{"compound": "rhombohedral SrB2S4", "space_group": "R-3", "system": "+3% biaxial (0001) strain at constant perpendicular cell length", "method": "AM05", "calculated lowest direct bandgap [eV]": 2.999}
{"compound": "Hf2VIn", "space_group": "P4/mmm", "method": "r2SCAN meta-GGA", "length of lattice vector a [Å]": 3.387, "unit-cell parameter c [Å]": 6.843, "D_calc [g/cm^3]": 11.05, "mean nearest-neighbour distance [Å]": 2.891, "smallest first-neighbour distance of hafnium [Å]": 2.835, "distance from hafnium to the furthest atom in its first coordination sphere [Å]": 3.387}
{"compound": "CrAg2", "space_group": "Cmcm", "method": "r2SCAN meta-GGA", "remark": "not the ground state", "mean atomic volume [A^3/atom]": 17}
{"compound": "monoclinic La5LuSb6", "space_group": "C2/m", "method": "PET-MAD-S 1.6 (machine-learned potential)", "ΔHf [eV/atom]": -1.4}
{"compound": "trigonal SnPt2S4Se2", "space_group": "P3m1", "method": "PBEsol0", "calculated Eg [eV]": 1.7}
{"compound": "rhombohedral Mo3S4", "space_group": "R-3", "method": "BEEF-vdW", "mean atomic volume [A^3/atom]": 20, "experimental value": "volume = 18.99 Å³/atom (diffraction)"}
{"compound": "monoclinic Ge3Se4", "space_group": "C2/m", "system": "(010) in-plane biaxial strain of +1.6%", "method": "MACE-MPA-0 (machine-learned potential)", "mean atomic volume [A^3/atom]": 24}
{"compound": "monoclinic RbCdInI4Br2", "space_group": "C2", "system": "(001) in-plane biaxial strain of -0.75%", "method": "DD-RSH-CAM", "calculated Eg [eV]": 4.1}
{"compound": "orthorhombic Sr4AuCu3", "space_group": "Pmm2", "method": "DFT (PBEsol)", "ΔHf [eV/atom]": -0.2}
{"compound": "trigonal Sn3Pb2Si3", "space_group": "P3m1", "system": "pressurized to 1 GPa", "method": "MS2", "mean atomic volume [A^3/atom]": 30}
{"compound": "tetragonal Ti4CuAl5", "space_group": "P4/mmm", "method": "DFT-LDA", "mean density of states in a window of roughly ±0.2 eV centred on EF [states/eV per atom]": 0.754}
{"compound": "trigonal MgHgS2", "space_group": "P3m1", "method": "DFT (PBEsol)", "B0 [GPa]": 58}